## rock-salt VN (Fm-3m)
GGA-PBE results
elastic constant C44: 125.6 GPa
Poisson's ratio (Hill average): 0.283
longitudinal speed of sound in a polycrystal: 9.239 km/s
transverse speed of sound in a polycrystal: 5.083 km/s
elastic Debye temperature: 819.5 K
measured: Debye temperature = 420 K (B1, calorimetric, computed per mole of metal atoms, not per mole of all atoms, low-temperature specific heat); VN (Fm-3m): Poisson's ratio = 0.256 (film, VRH average of measured elastic constants); VN (cubic, Fm-3m): C44 = 138 GPa (epitaxial single-crystal film on MgO(001), 1.2 um thick, SAW velocity directional variation)

## ZrTaN2 (P-6, No. 174)
MACE-MPA-0 (machine-learned potential) results
elastic constant C44: 91.17 GPa

## Al2NiRh (P4/mmm, No. 123)
MACE-MPA-0 (machine-learned potential) results
elastic constant C44: 107.9 GPa

## Al2PBi (P3m1)
GGA-PBEsol results
elastic constant C44: 24.53 GPa

## B2AlAsSb2 (P3m1, No. 156)
MACE-MPA-0 (machine-learned potential) results
elastic constant C44: 34.06 GPa
Poisson's ratio (Hill average): 0.308
Vickers hardness (empirical estimate): 6.128 GPa
longitudinal speed of sound in a polycrystal: 5.379 km/s
transverse speed of sound in a polycrystal: 2.833 km/s
elastic Debye temperature: 346.9 K

## Sn2SeTe (R-3m, No. 166)
LDA results
elastic constant C44: 53.23 GPa
Poisson's ratio (Hill average): 0.251
longitudinal speed of sound in a polycrystal: 3.908 km/s
transverse speed of sound in a polycrystal: 2.255 km/s
elastic Debye temperature: 244.2 K

## Zr2MgP3Cl (P4/mmm, No. 123)
MACE-MPA-0 (machine-learned potential) results
elastic constant C44: 35.38 GPa
Poisson's ratio (Hill average): 0.245
longitudinal speed of sound in a polycrystal: 6.529 km/s
transverse speed of sound in a polycrystal: 3.793 km/s
elastic Debye temperature: 458.9 K

## Al2AsSb (R3m, No. 160)
PET-OMAD-S (machine-learned potential) results
elastic constant C44: 28.03 GPa

## MoW3O12 (P4/mmm, No. 123)
SevenNet-0 (machine-learned potential) results
elastic constant C44: 58.31 GPa

## Ga3Al3As5Bi (P3m1)
PET-OMat-S (machine-learned potential) results
elastic constant C44: 30.21 GPa
Poisson's ratio (Hill average): 0.258
longitudinal speed of sound in a polycrystal: 4.540 km/s
transverse speed of sound in a polycrystal: 2.593 km/s
elastic Debye temperature: 292.7 K

## Al8Te2Se3S3 (P3m1, No. 156)
PET-OMat-S+D3(BJ) (machine-learned potential) results
elastic constant C44: 9.64 GPa

## AuCs5Sb2 (R-3m, No. 166)
MACE-MPA-0 (machine-learned potential) results
elastic constant C44: 3.00 GPa
Poisson's ratio (Hill average): 0.324
longitudinal speed of sound in a polycrystal: 2.132 km/s
transverse speed of sound in a polycrystal: 1.088 km/s
elastic Debye temperature: 101.1 K